First-principles data

When AlB₃N₄ (P6̄m2) is calculated with r2SCAN+rVV10, the volume is 10.6 Å³ per atom.
When Sn8C7Ge (P3m1) (+0.8% biaxial strain in the (0001) plane) is calculated with rev-vdW-DF2, the volume is 17.8 Å³ per atom.
When MgBi₂TiO₆ (R3̄) (biaxially strained by +1.5% in the (0001) plane) is calculated with SevenNet-0 (machine-learned potential), the volume is 13.1 Å³ per atom.
When RuCo₃Si₈ (R3̄m) (pressure: 6 GPa) is calculated with GFN1-xTB (tight binding), the volume is 13.9 Å³ per atom.
We ran PET-OMat-S (machine-learned potential) on W₃Re (Immm) (-0.8% uniaxial deformation along [010]) and found that its volume is 15.8 Å³ per atom.
We ran PET-OMAD-S (machine-learned potential) on yuanjiangite (AuSn) (+2% uniaxial deformation along [11̄00]) and found that its volume is 22.6 Å³ per atom. Experiment gives unstrained AuSn (P63/mmc) a volume of 22.35 Å³/atom (diffraction).
We ran SevenNet-l3i5 (machine-learned potential) on MnFe₂Ni₂ (I4mm) (-1% uniaxial deformation along [001]) and found that its volume is 10.7 Å³ per atom.
We ran DFT-PBE on Hf₃N₄ (trihafnium tetranitride) (Fd3̄m) and found that its volume is 13.4 Å³ per atom. As measured, Hf3N4 (I-43d) has a volume of 10.75 Å³/atom (diffraction).
We ran DFT-PBE on Cd₃SSe₂ (P3̄m1) (pressure: 3 GPa) and found that its volume is 21.8 Å³ per atom.
We ran EAM (force field) on Fe₂PtPdNi₈ (P2/m) (biaxially strained by +1% in the (001) plane) and found that its volume is 11.6 Å³ per atom.
When ordered Mg₀.₅Zn₀.₅O (P3m1) (P3m1 configuration, 17% heteroatomic pairs) is calculated with rigid-ion Morse (force field), the volume is 11.8 Å³ per atom.
When TaGeSi (P3₂12) (biaxially strained by +2% in the (112̄0) plane) is calculated with DFT-PBE, the volume is 16.0 Å³ per atom.
When Ga₇AlN₂As₆ (R3m) is calculated with GFN1-xTB (tight binding), the volume is 20.9 Å³ per atom.
When AlCu (R3̄m) is calculated with WC, the volume is 13.4 Å³ per atom. In the lab, AlCu (C2/m) shows a volume of 14.03 Å³/atom (diffraction).
We ran DFT (r2SCAN) on InGa2AlSb4 (Pmm2) and found that its volume is 30.5 Å³ per atom.
We ran DFT-PBEsol on IrRhCu₆ (P6̄m2) (pressure: 4 GPa) and found that its volume is 11.9 Å³ per atom.
We ran SevenNet-l3i5 (machine-learned potential) on SiTi (I4̄m2) and found that its volume is 15.8 Å³ per atom.
We ran PET-OMat-S (machine-learned potential) on CuAlS₂ (copper aluminium disulphide) (R3̄m) and found that its volume is 18.9 Å³ per atom. Experiment gives CuAlS2 (I-42d) a volume of 18.38 Å³/atom (diffraction).
We ran r2SCAN+D3(BJ) on InAlAsSb (R3m) and found that its volume is 28.3 Å³ per atom.
When ScRe₂SiC (Cmcm) is calculated with rSCAN, the volume is 14.9 Å³ per atom.
We ran PET-OMAD-S (machine-learned potential) on CdMg₃S₂Se₂ (Cmm2) (biaxially strained by +0.75% in the (001) plane) and found that its volume is 24.9 Å³ per atom.
We ran MACE-MPA-0 (machine-learned potential) on ordered NiSi₀.₅Ge₀.₅ (Pmc2₁) and found that its volume is 12.9 Å³ per atom.
When NbMoAl₆ (P4/mmm) (pressure: 16 GPa) is calculated with DFT (r2SCAN), the volume is 14.0 Å³ per atom.
When D022 niobium trialuminide (I4/mmm) is calculated with DFT-PBEsol, the volume is 15.7 Å³ per atom.
We ran MACE-MPA-0 (machine-learned potential) on In₃Cl₂I (P6̄m2) and found that its volume is 37.5 Å³ per atom.
When Pb4C3Ge (Amm2) is calculated with PBE+D3(BJ), the volume is 22.6 Å³ per atom.
When GeSi₄C (P3m1) is calculated with optB88-vdW, the volume is 17.7 Å³ per atom.
When orthorhombic ZnSb (Pbca) (+1% uniaxial strain along [100]) is calculated with MACE-MPA-0+D3(BJ) (machine-learned potential), the volume is 24.4 Å³ per atom. As measured, unstrained ZnSb (Pbca) has a volume of 24.41 Å³/atom (diffraction).
When ordered RuGe₀.₂₅Si₀.₇₅ (R3) (biaxially strained by -1.5% in the (0001) plane) is calculated with DFT-PBEsol, the volume is 13.0 Å³ per atom.
We ran r2SCAN+rVV10 on B₂NAs (P6̄m2) and found that its volume is 13.5 Å³ per atom.
When Ni2NBr (P-4m2) is calculated with DFT-PBEsol, the volume is 14.5 Å³ per atom.
We ran DFT-PBEsol on GeC₃O₈ (C2) and found that its volume is 8.8 Å³ per atom.